Simulation summary

We ran GGA-PBEsol on lanthanum niobium oxide (LaNbO₄) (space group Cmc2₁, #36) and found that its calculated Eg is 2.98 eV. Measurements on LaNbO4 (monoclinic fergusonite, C2/c) find a band gap of 4.35 eV (powder, UV-vis diffuse reflectance).

We ran LDA on strontium silver fluoride (SrAg₆F₈) (space group R3̄, #148) (uniaxial [11̄00] strain of -3%) and found that its calculated direct gap Eg,dir is 0.718 eV.

When cadmium mercury zinc telluride (CdHgZn₂Te₄) (space group P4̄2m, #111) is calculated with SOGGA, the calculated Eg is 0.48 eV.

When titanium silver antimonide (Ti₆AgSb₂) (space group P6̄2m, #189) is calculated with PET-OMAD-S (machine-learned potential), the lowest optical-branch frequency at the BZ center (negative for an imaginary mode) is 99.99 cm^-1.